Computed values

With r2SCAN meta-GGA, we obtain for Cd6 S1 Se1 Te8 Zn4 in P1 ((001) plane strained biaxially by -0.5%) a m$_h$* (harmonic average over directions) of 0.233 m₀, an elastic strain energy of 0.391 meV atom⁻¹ and a mean in-plane normal stress in the tension-positive convention of -0.320 GPa.

With PBEsol+SOC, we obtain for Ag1 Co1 Fe1 V1 in Pmmm (remark: doubtful) a magnetic moment of 0.2 Bohr magnetons per atom.

Calculations on Cu1 F6 Tc1 in R-3 with PET-MAD-S 1.6 (machine-learned potential) yield a Hill shear modulus of 15.56 GPa, a VRH-averaged elastic modulus E of 40.60 GPa, a C$_{11}$ of 50.35 GPa, a C$_{12}$ of 16.54 GPa, a C$_{13}$ of 30.24 GPa and a C$_{33}$ of 70.63 GPa.

With DD-r2SCANH, we obtain for cubic thallium bromide in Pm-3m a calculated minimum direct band gap of 3.182 eV. Measurements on TlBr (Pm-3m) find a smallest direct gap of 3.05 eV (optical).

With WC, we obtain for In1 N2 S1 Ti4 in P-6m2 ((11-20) plane strained biaxially by -1.2%) a mean density of states in a window of roughly ±0.2 eV centred on E$_F$ of 0.526 states/eV per atom.

Calculations on Mo in Fm-3m with LAK yield a mean density of states in a window of roughly ±0.2 eV centred on E$_F$ of 1.274 states/eV per atom, an average Fermi velocity of 4.957 10⁵ m/s and an energy relative to the body-centred cubic (bcc) structure of 508.6 meV atom⁻¹.

Calculations on Zr3Pd2NiAl3 in P-62m (+1% uniaxial strain along [11-20]) with HSE06 hybrid DFT yield a calculated VBM–CBM gap of 0.0 eV.

Calculations on Ca2 F1 Ni1 O3 in P4/nmm with DFT-LDA (remark: doubtful: it includes the strain energy of another functional's geometry) yield an E$_{form}$ of -2.8 eV/atom.

Calculations on Be1 Se2 Zn1 in P1 with DFT (PBEsol) (remark: doubtful: it relaxed to a cell whose proportions differ from the given one's by over 8%) yield a calculated VBM–CBM gap of 2.4 eV.

With r2SCAN meta-GGA, we obtain for Cd1 Mg1 Te6 Zn4 in Cm a cell volume per atom of 30 Å³ per atom.

With r2SCAN-L, we obtain for Cu1 P1 Pt1 Te2 in Cmc2$_1$ a cell volume per atom of 22 Å³ per atom.

With DFT (PBEsol), we obtain for Co1 Fe4 Ni15 in P4/mmm (-3% uniaxial deformation along [110]) a length of lattice vector a of 3.427 Å, a lattice constant c of 17.76 Å, a mass density of 9.258 g/cm³, a mean nearest-neighbor separation of 2.387 Å, a minimum distance from Ni to its nearest neighbors of 2.387 Å and a longest Ni bond length in the first coordination shell of 2.472 Å.

With N12, we obtain for Co4 Ga2 Sc1 Ta1 in P-6m2 (remark: doubtful: it includes the strain energy of another functional's geometry) an E$_{form}$ of -0.4 eV/atom.

With rev-vdW-DF2, we obtain for GeIn4STe6 in P-3m1 (on the lattice of GeSb4STe6) a mean density of states in a window of roughly ±0.4 eV centred on E$_F$ of 0.381 states/eV per atom.

With DD-RSH-CAM, we obtain for YGaO3 in P4mm a calculated VBM–CBM gap of 5.9 eV.

Calculations on Cs2 S2 Se1 in Cmc2$_1$ (-2% uniaxial deformation along [001]) with SOGGA11 (remark: doubtful: it relaxed to a cell whose proportions differ from the given one's by over 8%) yield an elastic strain energy of 0.637 meV atom⁻¹ and a uniaxial stress (+ tensile, − compressive) of -0.128 GPa.

With DFT-LDA, we obtain for Al2 Fe1 Ir2 Mn1 Ti2 in P-4m2 a mean density of states in a window of roughly ±0.2 eV centred on E$_F$ of 0.613 states/eV per atom, a spin polarization P close to the Fermi level of -65.54 %, a highest spin moment of any atom of 0.820 Bohr magnetons, a spin-orbit-induced magnetic anisotropy energy (positive for an easy axis) of -0.019 meV atom⁻¹, a magnetocrystalline anisotropy energy per unit volume (positive values favor an easy axis) of -0.236 MJ/m³ and an element-resolved orbital moment for the most magnetic element of 0.063 Bohr magnetons.

Calculations on B1 H2 N1 in P4$_3$2$_1$2 (pressure: 1 GPa) with HSE06+D3(BJ) yield a calculated VBM–CBM gap of 6.2 eV.

With vdW-DF3-opt2, we obtain for C$_5$H$_6$N$_2$O$_5$ in P-1 (pressure: 2 GPa) a calculated VBM–CBM gap of 2.4 eV.

Calculations on Cd2Si in Fm-3m with AM05 yield a mean density of states in a window of roughly ±0.2 eV centred on E$_F$ of 0.240 states/eV per atom and an average Fermi velocity of 9.246 10⁵ m/s.

Calculations on CdGeCl4 in C2/m with DFT-LDA yield a m$_h$* (harmonic average over directions) of 1.303 m₀.

With SevenNet-l3i5 (machine-learned potential), we obtain for Cr2 Mo1 N2 Nb1 in P4mm a Hill shear modulus of 60.79 GPa, a VRH-averaged elastic modulus E of 164.7 GPa, a C$_{11}$ of 305.5 GPa, a C$_{12}$ of 217.3 GPa, a C$_{13}$ of 121.3 GPa and a C$_{33}$ of 227.4 GPa.

Calculations on NbIrGa5 in P4/mmm with DFT-LDA yield a mean density of states in a window of roughly ±0.2 eV centred on E$_F$ of 0.489 states/eV per atom.

With r2SCAN meta-GGA, we obtain for UPt4Au in F-43m a cell volume per atom of 18 Å³ per atom.